{"formula": "trigonal ScInN2", "sg": "P3m1", "xc": "PET-MAD-S 1.6 (machine-learned potential)", "average volume per atom [Å³ per atom]": 15.0}
{"formula": "HfTi3O8", "sg": "P-4m2", "xc": "GW (G₀W₀@PBEsol)", "calculated smallest direct gap [eV]": 3.899}
{"formula": "spinel ZnNi2O4", "case": "(111) in-plane biaxial strain of +1.2%", "xc": "MACE-MPA-0 (machine-learned potential)", "average volume per atom [Å³ per atom]": 10.4}
{"formula": "hexagonal CsVBr3", "sg": "P63/mmc", "xc": "SevenNet-l3i5 (machine-learned potential)", "formation energy per atom [eV atom⁻¹]": -1.35}
{"formula": "monoclinic Cd3ZnS3Se", "sg": "Pm", "xc": "Stillinger-Weber (force field)", "average volume per atom [Å³ per atom]": 24.3}
{"formula": "monoclinic manganese(II) bromide", "sg": "C2/m", "case": "(001) in-plane biaxial strain of +0.8%", "xc": "r2SCAN+rVV10", "average volume per atom [Å³ per atom]": 26.8}
{"formula": "RuS2", "sg": "Pa-3", "case": "on the lattice of RuSe2", "xc": "HSE03", "calculated smallest direct gap [eV]": 1.605, "measured": "unstrained RuS2 (Pa-3): smallest direct gap = 1.85 eV"}
{"formula": "EuSrO2", "sg": "P2/m", "case": "+3.6% uniaxial strain along [001], other dimensions held", "xc": "DFT-PBE", "calculated energy gap [eV]": 0.00}
{"formula": "Cu2CdSnO4", "sg": "P-3m1", "xc": "DFT-r2SCAN", "magnetic moment [Bohr magnetons per atom]": 0.07}
{"formula": "orthorhombic HfNb3O8", "sg": "Immm", "xc": "DFT (LDA)", "mean density of states in a window of roughly ±0.4 eV centred on EF [states/eV per atom]": 0.533}
{"formula": "orthorhombic AgIn2Sn2", "sg": "Fmm2", "xc": "TPSS", "mean density of states in a window of roughly ±0.2 eV centred on EF [states/eV per atom]": 0.470}
{"formula": "K2ZrWO6", "sg": "P4/mmm", "case": "at 9 GPa", "xc": "DFT-r2SCAN", "average volume per atom [Å³ per atom]": 12.7}
{"formula": "Cu2ZnTiS4", "sg": "I-42m", "xc": "DFT-PBEsol", "remark": "doubtful", "mh* (harmonic average over directions) [m_0]": 2.765}
{"formula": "Cs2YAsSe", "sg": "P-6m2", "case": "-1% biaxial strain in the (0001) plane", "xc": "SevenNet-l3i5+D3(BJ) (machine-learned potential)", "strain energy Es [meV/atom]": 2.107, "average of the two in-plane principal stresses (tension taken as positive) [GPa]": -0.782}
{"formula": "tetragonal PdPb2", "sg": "I4/mcm", "case": "(001) in-plane biaxial strain of -1%", "xc": "DFT-r2SCAN", "average volume per atom [Å³ per atom]": 23.5, "measured": "unstrained PdPb2 (I4/mcm): volume = 22.95 Å³/atom (diffraction)"}
{"formula": "LuTaO4", "sg": "P-4m2", "xc": "revPBE", "formation energy per atom [eV atom⁻¹]": -2.81}
{"formula": "zinc-blende aluminum antimonide", "case": "[001] axis strained by +3%, remaining dimensions unchanged", "xc": "DFT-PBEsol", "calculated smallest direct gap [eV]": 1.177, "measured": "unstrained AlSb (F-43m): smallest direct gap = 2.22 eV (300 K)"}
{"formula": "trigonal MnPtTe2", "sg": "P-3m1", "xc": "DFT-PBE", "mean density of states in a window of roughly ±0.4 eV centred on EF [states/eV per atom]": 0.648, "maximum site-projected spin moment [μ_B]": 3.592}
{"formula": "monoclinic HfZrNb2N4", "sg": "P2/m", "xc": "DFT-PBEsol", "smallest first-neighbour distance of hafnium [angstrom]": 2.208, "maximum first-shell Hf–neighbour separation r_max [angstrom]": 2.208}
{"formula": "erniggliite (Tl2As2SnS6)", "xc": "HSE06@PBE", "calculated smallest direct gap [eV]": 1.876, "measured": "band gap = 1.68 eV (powder, diffuse reflectance)"}
{"formula": "WO2", "case": "sheet", "xc": "r2SCAN+SOC", "calculated energy gap [eV]": 1.50}
{"formula": "niningerite (magnesium sulfide)", "case": "under an applied pressure of 2.5 GPa", "xc": "r2SCAN+D3(BJ)-ATM", "static εr": 12.5, "measured": "MgS (rock salt, Fm-3m) at ambient pressure: static permittivity = 11"}
{"formula": "rhombohedral ScLaBiFeO6", "sg": "R3", "case": "+1.5% axial strain in the [0001] direction", "xc": "SevenNet-l3i5 (machine-learned potential)", "remark": "not the ground state", "strain energy Es [meV/atom]": 0.908, "uniaxial stress σ (positive in tension) [GPa]": 1.451}
{"formula": "orthorhombic W6Ag", "sg": "Fmmm", "case": "(100) in-plane biaxial strain of -1.6%", "xc": "DFT-PBEsol", "lattice parameter along the a axis [angstrom]": 3.205, "b-axis lattice constant [angstrom]": 4.365, "cell length c [angstrom]": 31.21, "density [g/cm3]": 18.42, "avg. NN distance rNN [angstrom]": 2.706, "smallest first-neighbour distance of silver [angstrom]": 2.708}